Ba2BiNbO6 [C2/m] (+0.8% uniaxial strain along [001]) was studied in PBEsol (remark: without LO-TO splitting), where its highest zone-center phonon frequency equals 734 cm-1.
Within HISS, Zn2Cu [P4/nmm] (-3.6% biaxial strain in the (001) plane) (remark: without LO-TO splitting) is found to have a highest zone-center phonon frequency of 215 cm-1.
Within r2SCAN, TaW2S4 [C2/m] (remark: without LO-TO splitting) is found to have a highest zone-center phonon frequency of 402 cm-1.
Ag3AuSe2 [R32] was studied in PET-MAD-S 1.6 (machine-learned potential) (remark: without LO-TO splitting), where its highest zone-center phonon frequency equals 201 cm-1.
AgCuIn2Te4 [I-4] (at 1 GPa) was studied in PBEsol (remark: without LO-TO splitting), where its highest zone-center phonon frequency equals 180 cm-1.
BiSbSeTe2 [P2/m] (-0.75% uniaxial strain along [010]) was studied in PET-OMAD-S+D3(BJ) (machine-learned potential) (remark: without LO-TO splitting), where its highest zone-center phonon frequency equals 166 cm-1.
MgSe (magnesium selenide) [P42/mnm] (+1.12% shear strain between [001] and [110]) was studied in r2SCAN (remark: without LO-TO splitting), where its highest zone-center phonon frequency equals 316 cm-1.
In the lab, Ge (P63/mmc) shows a highest zone-centre phonon of 299 cm⁻¹ (4-layer polytype, powder, Raman). hexagonal-diamond germanium (started as lonsdaleite) was studied in PBEsol (remark: without LO-TO splitting), where its highest zone-center phonon frequency equals 285 cm-1.
Within PBEsol, LaRuCoAs2 [I-4m2] (remark: without LO-TO splitting) is found to have a highest zone-center phonon frequency of 303 cm-1.
In2SnSe4 [C2/m] was studied in PBEsol (remark: without LO-TO splitting), where its highest zone-center phonon frequency equals 186 cm-1.
Within LDA, SiGe4C [P3m1] (+1.5% uniaxial strain along [1-100]) (remark: without LO-TO splitting) is found to have a highest zone-center phonon frequency of 652 cm-1.
Within HSE06, CsRbTe2 [Pmc21] (+2% biaxial strain in the (001) plane) (remark: without LO-TO splitting) is found to have a highest zone-center phonon frequency of 176 cm-1.